DFT results

PBEsol+DMFT gives cubic YRu [#221] a largest long-lived d-shell local moment in the paramagnetic state of 0.086 μB, a maximum instantaneous local moment of a d shell of 1.437 μB and a quasiparticle mass renormalisation of 1.126.

rVV10 gives monoclinic C₄Te₆ [#14] a median photon energy of the optical transitions of 2.127 eV.

r²SCAN+D3(BJ) gives trigonal AuGaSSe [#156] (constrained to the InGaSSe lattice) a N(E) within ~0.2 eV of E_F of 0.606 states/eV per atom and a mean carrier speed at the Fermi energy of 4.481 10⁵ m/s.

HSE predicts that rhombohedral RbPbCl₃ [#167] has an electron effective mass of 0.48 m₀.

r²SCAN gives orthorhombic Zr₄TiAl₃ [#69] a N(E) within ~0.2 eV of E_F of 0.649 states/eV per atom, a degree of spin polarisation around E_F of -13.68 % and a largest on-site spin moment of 1.190 μB.

HSE gives NaCdAsO4 [I-4] (on the lattice of NaZnAsO4) an electron effective mass of 0.43 m₀.

TPSS predicts that hexagonal Ni₂SnSb [#187] has a mean atomic volume of 17 Å³ per atom.

PBEsol+D3 predicts that trigonal ordered Mg₀.₅Zn₀.₅Te [#156] (remark: doubtful: it includes the strain energy of another functional's geometry) has a ΔH_f of -0.5 eV per atom.

PET-OMat-S (machine-learned potential) predicts that triclinic MnFeAu₄Pd₃ [#2] (P-1 chemical order, 67% hetero-pairs) has an energy relative to the Cm ordering of -0.212 meV per atom.

DFT-LDA predicts that tetragonal K₂MnCl₄Br₂ [#139] (+2.4% uniaxial deformation along [001]) has a calculated band gap of 0.8 eV.

PBEsol+D3(BJ) predicts that Cd2SnSe3S [Cm] has an electron effective mass of 0.16 m₀.

DFT-LDA gives cubic Ti₃Ru [#223] a lowest zone-centre optic mode frequency (negative when imaginary) of 70.70 cm⁻¹.

PET-OMat-S+D3(BJ) (machine-learned potential) predicts that hexagonal NpCl₃ [#176] has a mean atomic volume of 25 Å³ per atom. When NpCl3 (P63/m) is measured, the volume is 25.36 Å³/atom (diffraction).

PET-OMat-S (machine-learned potential) gives Co4Hf2Si3Ge [Amm2] a ΔH_f of -0.7 eV per atom.

r²SCAN+D3(BJ) predicts that alpha-KrF₂ (at p = 2 GPa) has a mean atomic volume of 16 Å³ per atom.

GGA-PBEsol gives A15 Mo3Ge [Pm-3n] a K_0 of 258 GPa.

HSE gives cubic PtPdSi₂ [#225] (remark: doubtful: it includes the strain energy of another functional's geometry) a ΔH_f of -0.3 eV per atom.

rev-vdW-DF2 gives rhombohedral Ga₄BN₄As [#160] a mean atomic volume of 13 Å³ per atom.

r²SCAN+D3(BJ) predicts that triclinic SbPSe₄ [#2] has a ΔH_f of -0.1 eV per atom.

GGA-PBEsol predicts that monoclinic ordered PbHg₀.₅Zn₀.₅Se₂ [#6] has an electron effective mass of 0.46 m₀.

DFT-LDA predicts that tetragonal V₂Pb [#139] (constrained to the V₂Sn lattice) has a N(E) within ~0.2 eV of E_F of 0.687 states/eV per atom and a mean carrier speed at the Fermi energy of 2.897 10⁵ m/s.

HSE predicts that TlSe-type InGaSe2 [I4/mcm] (+0.8% uniaxial strain along [110]) has a mean atomic volume of 26 Å³ per atom.

HSE predicts that orthorhombic SrZrO₃ [#63] (at p = 5 GPa) has a calculated minimum vertical band gap of 5.197 eV.

HSE predicts that cubic Mn₆FeInO₂ [#225] (remark: doubtful: it includes the strain energy of another functional's geometry) has a ΔH_f of -0.4 eV per atom.

SevenNet-0 (machine-learned potential) gives InBPSb [P3m1] a lowest zone-centre optic mode frequency (negative when imaginary) of 58.18 cm⁻¹.

PBEsol+DMFT gives Zr3Ni4Ge4 [Immm] (+2.4% biaxial strain in the (001) plane) a largest long-lived d-shell local moment in the paramagnetic state of 0.051 μB, a maximum instantaneous local moment of a d shell of 1.006 μB and a quasiparticle mass renormalisation of 1.178.

PET-OMat-S (machine-learned potential) gives tetragonal MgCoGe [#129] a ΔH_f of -0.3 eV per atom.

OFR2 gives cubic NbO [#221] ([001], [110] shear strain component = +4.5%) a N(E) within ~0.2 eV of E_F of 0.382 states/eV per atom, an elastic strain energy of 8.866 meV per atom and a shear stress component of 5.160 GPa.

RPA@PBEsol gives cubic RuCu [#221] (remark: doubtful: it includes the strain energy of another functional's geometry) a ΔH_f of 0.4 eV per atom.

GGA-PBEsol gives rhombohedral Ga₂Al₅P₄As₃ [#160] a direction-averaged hole mass m_h (harmonic mean) of 0.230 m₀.

GGA-PBEsol gives hexagonal La₂AuZnSi₂ [#187] a ΔH_f of -0.8 eV per atom.

PBEsol+DMFT gives TaFe6Ga [P4/mmm] a calculated band gap of 0.0 eV.